Computed values

compound	symmetry	theory	result	experiment
YCl3	C2/m	optB86b-vdW	lattice constant a 6.853 Å; lattice constant b 11.753 Å; lattice constant c 6.344 Å; cell angle β 111.06 degrees	a = 6.92, b = 11.94, c = 6.44 Å (diffraction, on the paper's own axes)
orthorhombic BaI2	Pnma	r²SCAN-L	lattice constant a 8.939 Å; lattice constant b 5.340 Å; lattice constant c 10.738 Å	a = 8.922, b = 5.304, c = 10.695 Å (quoted from Brackett et al., on the paper's own axes)